DFT results

* Ca$_4$SbBr$_5$ [C2/m], +3% uniaxial strain along [010]: PET-OMat-S (machine-learned potential) V/N 35.2 Å³/atom
* PtS (platinum monosulfide) [P4$_2$/m], -1% biaxial strain in the (100) plane: DFT-HSE06 calculated minimum direct energy gap 1.331 eV, ΔE vs. the undeformed cell 2.701 meV/atom, average in-plane stress (tensile positive) -2.495 GPa; vs lab value: unstrained PtS (P42/mmc): optical gap = 0.8 eV (298 K)
* In$_4$Ga$_2$Sb$_3$As$_3$ [P-4m2]: DFT-r2SCAN single-crystal elastic constant C44 35.57 GPa, isotropic Poisson ratio (VRH) 0.275, theoretical Vickers hardness (H$_v$, empirical model) 4.228 GPa, longitudinal sound speed in the polycrystalline material 4.037 km s⁻¹, polycrystalline transverse sound velocity 2.250 km s⁻¹, θ$_D$^el 240.7 K
* Zr$_2$CoSi$_2$ [C2/m], -0.75% uniaxial strain along [001]: SevenNet-0 (machine-learned potential) ΔE vs. the undeformed cell 0.391 meV/atom, stress along the uniaxial loading direction (positive for tension) -1.046 GPa
* zinc-blende beryllium sulphide [F-43m], -2% biaxial strain in the (001) plane: DFT-HSE06 calculated E$_g$ 3.85 eV; vs lab value: unstrained BeS (F-43m): band gap = 5.5 eV
* tungsten bronze K$_2$LaNb$_5$O$_{15}$, -3.6% biaxial strain in the (001) plane: DFT-r2SCAN CBM effective mass 0.73 mₑ
* InAlPSb [P-4m2]: DFT-r2SCAN K$_0$ 62 GPa
* Nb$_2$W$_5$ [R-3m]: mBEEF average DOS within approximately ±0.2 eV of the Fermi level 0.406 states/eV per atom
* C$_{16}$H$_{11}$IO [P1], at 2 GPa: GLLB-SC calculated minimum direct energy gap 2.762 eV
* Mg$_2$HgZn$_2$Se$_5$ [R3m]: SevenNet-l3i5 (machine-learned potential) single-crystal elastic constant C44 15.05 GPa, isotropic Poisson ratio (VRH) 0.334, longitudinal sound speed in the polycrystalline material 3.791 km s⁻¹, polycrystalline transverse sound velocity 1.892 km s⁻¹, θ$_D$^el 212.2 K
* TaIr$_3$Al$_2$ [P4/mmm], at 5 GPa: DFT (LDA) V/N 13.6 Å³/atom
* LiIn$_3$As$_2$S$_2$ [P-4m2]: PET-MAD-S 1.6 (machine-learned potential) Hill-averaged shear modulus G$_H$ 22.98 GPa, Hill-averaged Young's modulus 59.19 GPa, single-crystal elastic constant C11 90.80 GPa, single-crystal elastic constant C12 21.98 GPa, single-crystal elastic constant C13 35.96 GPa, single-crystal elastic constant C33 55.14 GPa
* MnRhPtNi [Pmmm]: DFT-r2SCAN (remark: doubtful) V/N 13.4 Å³/atom
* Nb$_2$MoAs$_6$ [C222]: mBEEF ΔH$_f$ -0.19 eV/atom
* SnSe (tin monoselenide) [F-43m]: DFT (LDA) V/N 35.5 Å³/atom; vs lab value: SnSe (Fm-3m): volume = 27.27 Å³/atom (diffraction)
* Sr$_3$LaRuZnO$_8$ [Amm2], -1.6% biaxial strain in the (100) plane: DFT-r2SCAN net magnetic moment μ 0.21 μB/atom
* MgZn7Te8 [I-42m]: DFT-r2SCAN density ρ 5.346 g cm⁻³, average distance from each atom to its closest neighbor 2.659 Å, lattice parameter a 6.158 Å, unit-cell edge length c 24.62 Å, average Zn-site bond length (4 nearest neighbors) 2.653 Å
* HfPd2Cu [P4/mmm]: DFT-HSE06 (remark: doubtful: it includes the strain energy of another functional's geometry) ΔH$_f$ -0.72 eV/atom
* CsK$_2$MnS$_4$ [I-42m]: DFT-r2SCAN ΔH$_f$ -1.06 eV/atom
* Al4GaNP4 [Imm2], +2% uniaxial strain along [001], other dimensions held: DFT-PBEsol hole effective mass (harmonic mean over directions) 0.428 mₑ, ΔE vs. the undeformed cell 2.850 meV/atom, stress along the uniaxial loading direction (positive for tension) 2.620 GPa
* UReB3 [P63/mmc], +1.6% uniaxial strain along [11-20]: optB86b-vdW V/N 11.4 Å³/atom; vs lab value: unstrained UReB3 (P63/mmc): volume = 11.40 Å³/atom (diffraction)
* CuGeOS [P4/nmm]: PBEsol+SOC average DOS within approximately ±0.2 eV of the Fermi level 0.347 states/eV per atom
* Ag2CdSiS3Te [Cm], +0.8% biaxial strain in the (001) plane: HSE03 calculated minimum direct energy gap 1.517 eV
* Ba2SrRuO6 [Fm-3m]: DFT-r2SCAN (remark: doubtful: two programs disagree under PBEsol) Hill-averaged shear modulus G$_H$ 33.49 GPa, Hill-averaged Young's modulus 91.53 GPa, isotropic Poisson ratio (VRH) 0.366, longitudinal sound speed in the polycrystalline material 5.174 km s⁻¹, polycrystalline transverse sound velocity 2.377 km s⁻¹, θ$_D$^el 318.7 K
* PtPd$_2$Au [P4/mmm], +3% biaxial strain in the (001) plane, other dimensions held: DFT-PBEsol average DOS within approximately ±0.2 eV of the Fermi level 1.607 states/eV per atom, mean Fermi speed 2.471 10⁵ m/s, ΔE vs. the undeformed cell 34.89 meV/atom, average in-plane stress (tensile positive) 11.22 GPa
* Hf$_3$B$_2$N [P-3m1], -2.4% uniaxial strain along [0001]: DFT-HSE06 calculated E$_g$ 0.00 eV
* BeAl$_2$SiN$_4$ [I-42m]: MS1 (remark: doubtful) hole effective mass (harmonic mean over directions) 0.719 mₑ
* MgZn$_3$W$_4$O$_{16}$ [C2]: DFT-PBEsol ΔH$_f$ -2.13 eV/atom
* Zr$_2$Ti$_2$Ru$_3$N$_7$ [R3m], -0.5% biaxial strain in the (0001) plane: DFT-r2SCAN V/N 10.3 Å³/atom
* B19 WIr: SCAN average DOS within approximately ±0.2 eV of the Fermi level 0.572 states/eV per atom, mean Fermi speed 5.660 10⁵ m/s
* Hf$_2$Ir$_2$Co$_2$InSn [P-4m2]: WC net magnetic moment μ 0.37 μB/atom
* Y3Au [Cmcm]: MACE-MPA-0 (machine-learned potential) K$_0$ 46 GPa